First-principles data

With GGA-PBEsol, we obtain for MoCrO$_6$ (Amm2) ((001) plane strained biaxially by -1.5%) a hole effective mass (harmonic mean over directions) of 1.492 m0, a strain energy of 3.697 meV/atom and a mean in-plane stress σ$_∥$ (positive = tensile) of -2.679 GPa.
Calculations on Ga2AlP3 (P3m1) with GFN1-xTB (tight binding) yield a volume per atom of 22 Å³ per atom.
Calculations on a two-dimensional structure of TaS$_2$ (strained +4% along both in-plane axes) with CHGNet 0.3.0 (machine-learned potential) yield a minimum optical phonon frequency ω$_{min}$ at the Γ point (imaginary modes negative) of 144.5 cm-1.
With r²SCAN, we obtain for Al$_3$As$_2$Sb (I$\bar{4}$m2) ((001) plane strained biaxially by -1%) (remark: without LO-TO splitting) a highest optical phonon frequency at Γ of 380 cm-1.
With GFN1-xTB (tight binding), we obtain for SiGe (P$\bar{6}$m2) ((0001) plane strained biaxially by -1.6%) a strain energy of 6.271 meV/atom and a mean in-plane stress σ$_∥$ (positive = tensile) of -2.762 GPa.
With mBJ, we obtain for SrInAlO$_4$ (R3m) (constrained to the CaInAlO$_4$ lattice) a computed band-gap energy of 4.1 eV.
Calculations on LaRuFe$_2$O$_6$ (R3) with SevenNet-l3i5 (machine-learned potential) yield a volume per atom of 12 Å³ per atom.
Calculations on orthorhombic NaOH ((001) plane strained biaxially by +3%) with GW (G0W0@PBE) yield a computed E$_g$ (direct) of 5.682 eV.
Calculations on zinc-blende BeSe (F$\bar{4}$3m) (uniaxial ε_[110] = +2%, ε$_⊥$ = 0) with GFN1-xTB (tight binding) yield a strain energy of 3.943 meV/atom and a uniaxial tensile stress (negative in compression) of 3.627 GPa.
Calculations on Li$_2$InSb (P4/mmm) with SCAN yield an enthalpy of formation of -0.4 eV/atom.
With GGA-PBEsol, we obtain for B1 NaBr (ε$_{biax}$ = +1.5% in the (111) plane, all other strains zero) a computed band-gap energy of 3.8 eV. When unstrained NaBr (Fm-3m) is measured, the band gap is 7.1 eV.
Calculations on InGa$_4$AlP$_6$ (R3) with r²SCAN+D4 yield an electron band mass of 0.17 m0.
With LDA, we obtain for HfSSe (P3m1) ((0001) plane strained biaxially by +1%) a minimum optical phonon frequency ω$_{min}$ at the Γ point (imaginary modes negative) of 110.2 cm-1.
Calculations on Fe$_4$Co$_3$Ni (Cmmm) (ε$_{biax}$ = -1.5% in the (001) plane, all other strains zero) with GGA-PBEsol yield an average DOS within approximately ±0.2 eV of the Fermi level of 1.004 states/eV per atom, a spin polarization near E$_F$ of -71.24 % and a largest local spin magnetic moment μ$_{spin}$ of 2.635 μB.
Calculations on PbSnO$_3$ (P4mm) with GGA-PBEsol yield a minimum optical phonon frequency ω$_{min}$ at the Γ point (imaginary modes negative) of -63.25 cm-1.
Calculations on MgAgCu (Imma) with PW91 yield an average DOS within approximately ±0.2 eV of the Fermi level of 0.385 states/eV per atom.
Calculations on AlBN2 (P3m1) (-1.2% biaxial strain in the (0001) plane) with GW (G0W0@PBE) yield a computed E$_g$ (direct) of 6.761 eV.
Calculations on Ga$_2$Al$_2$Se$_3$S (P3m1) (under an applied pressure of 6 GPa) with PBE+D3(BJ) (remark: without LO-TO splitting) yield a highest optical phonon frequency at Γ of 503 cm-1.
With GGA-PBEsol, we obtain for In$_2$PAs (P3m1) (P3m1 ordered phase, 17% dissimilar pairs) an enthalpy of formation of -0.2 eV/atom.
Calculations on Nb$_4$CrN$_5$ (C2/m) with PET-OMat-S (machine-learned potential) yield an enthalpy of formation of -0.8 eV/atom.
With PET-OMat-S (machine-learned potential), we obtain for Ta$_3$NbIr$_8$ (P3m1) a volume per atom of 16 Å³ per atom.
With MACE-MPA-0 (machine-learned potential), we obtain for Ru$_3$Co$_5$ (Pmm2) ((010) plane strained biaxially by +3%) a volume per atom of 13 Å³ per atom.
With HSEsol, we obtain for Ga2GeSiO7 (Cm) a computed E$_g$ (direct) of 4.611 eV.
With GGA-PBE, we obtain for BaPbF$_4$ (R$\bar{3}$m) (constrained to the SrPbF$_4$ lattice) a mean nearest-neighbour distance of 2.528 angstrom and a mean Ba-site bond distance (CN = 8) of 2.602 angstrom.
Calculations on In$_2$AlN$_2$Sb (Imm2) with r²SCAN yield a volume per atom of 19 Å³ per atom.
Calculations on ScGaAl2N4 (P-42m) (+2.25% shear strain between [001] and [100]) with LDA yield an electron band mass of 0.90 m0.
Calculations on a two-dimensional structure of BiSbSeTe$_2$ with HSE06 yield a computed E$_g$ (direct) of 1.437 eV.
Calculations on Sn$_2$Ge$_3$Si$_7$ (Cm) (-1.5% strain applied along the [001] axis) with GFN1-xTB (tight binding) yield a strain energy of 2.076 meV/atom and a uniaxial tensile stress (negative in compression) of -1.926 GPa.
Calculations on MnFeCo$_3$Ni$_3$ (P4mm) with GGA-PBEsol yield a volume per atom of 11 Å³ per atom.
Calculations on MoSn$_2$ (P6$_2$22) with MACE-MPA-0 (machine-learned potential) yield an enthalpy of formation of 0.2 eV/atom.
With GGA-PBEsol, we obtain for orthorhombic ZnSiN$_2$ (Pna2$_1$) a total (electronic + ionic) dielectric constant of 10.
With GGA-PBEsol, we obtain for Hf3Sn3N8 (R-3m) (on the lattice of Ge3Sn3N8) a computed E$_g$ (direct) of 2.242 eV.